- TiS2 (P6_3/mmc, hexagonal), two-dimensional crystal, 1L nanosheet: HSE06 ionization potential 7.41 eV
- Ga7Te10 (R32, rhombohedral), neutral Ga vacancy (site 3 of 3), 34-atom cell, Te-rich growth conditions: MACE-MPA-0 (machine-learned potential) defect formation energy 0.73 eV
- Ta3Nb2 (C2/m, monoclinic): MACE-MPA-0 (machine-learned potential) (remark: without LO-TO splitting) top optical phonon 186 cm⁻¹
- GaInN2 (R-3m): RPBE computed band gap 0.49 eV [experiment: In0.5Ga0.5N (alloy, wurtzite, P63mc): band gap = 1.75 eV (film, 295 K, optical absorption)]
- K2Ga3 (I4/mmm, tetragonal), neutral Ga vacancy (5-fold site), 30-atom cell, K-rich growth conditions: r²SCAN defect formation energy 1.04 eV
- ZnTe (I-4m2, tetragonal), neutral Te vacancy, Zn-rich chemical potentials, 32 atoms per supercell, biaxial ε∥ = +1.5% in (001): WC (remark: doubtful: it includes the strain energy of another functional's geometry) defect formation energy 2.40 eV
- pyrite-type SiP2, Ge dopant on a Si site, 1 in every 8 substituted: SevenNet-l3i5 (machine-learned potential) substitution energy 0.53 eV
- ZnGa2S4, film, in (101) orientation,, ≈9-Å-thick layer, indices in the ordered crystal's lattice basis: PBE ionization potential 6.26 eV
- (100) β-AlGaO3 surface, 17.7 Å slab: PBE (remark: doubtful: it includes the strain energy of another functional's geometry) surface energy 0.42 J/m²
- WSTe, two-dimensional crystal: HSE06 (remark: doubtful) ionization potential 6.07 eV
- wurtzite CdTe (P6_3mc, hexagonal), with +1.6% equibiaxial strain applied parallel to (0001): LAK computed widest gap near the Fermi level 1.132 eV, computed gap between filled and empty levels 1.132 eV [experiment: CdTe (P63mc): band gap = 1.47 eV (film, UV-Vis absorption)]
- wurtzite CdS: r2SCAN+D4 volume 25.1 Å³ per atom [experiment: volume = 25.12 Å³/atom (diffraction)]
- Si3CGe2 (P3m1, trigonal): r²SCAN energy of formation 0.36 eV per atom
- Bi3SbTe4Se2, two-dimensional crystal: HSE06@PBE computed band gap 1.41 eV
- (110) GeSiO4 surface (I4_1md, tetragonal), 8.6 Å slab: LDA ionization potential 8.72 eV
- GeSb2SeTe3, sheet: PBE (remark: doubtful) electron affinity 4.68 eV